Simulation summary

* Ca2Y2Sc2ZrTiO12 (space group Pc): HSE06 calculated band gap Eg 5.03 eV
* W2O3(PO4)2 (space group R-3m): r2SCAN+U high-frequency dielectric constant ε∞ 4.93, frequency of the lowest-lying optical mode 32 cm-1, highest zone-centre vibrational frequency including the LO shift 1352 cm-1, largest principal refractive index 2.29, maximum principal-axis Born charge Z* for W 10.57 e
* Ba3La2Ge2Se4 (space group R3m): r2SCAN+rVV10, for the best-conducting or the mean polarisation (remark: above a zero of ε1 at 0.83 eV that is too damped to count) Epl of the lowest plasmon mode (best-conducting or average polarization) 11.51 eV
* Ga2V4O13 (space group C2/m): r2SCAN+U crystal density 4.16 g/cm3, formation energy with respect to competing phases 44 meV/atom
* In3S4 (space group P-3m1): r²SCAN crystal density 4.29 g/cm3, atomization energy per atom 3.34 eV atom⁻¹, DOS at EF 0.45 per eV per atom
* PbSnO3 (lead metastannate) (space group P6_3mc): r²SCAN volume 18.0 Å3/atom; vs measured: PbSnO3 (Fd-3m): volume 15.39 Å³/atom (diffraction)
* (010)-oriented MgCdAs4 surface (space group F222): r2SCAN+rVV10 surface energy σ 0.67 J/m^2
* SrBeAl(BO3)2F (space group R3): r²SCAN magnetic moment per atom 0.00 Bohr magnetons per atom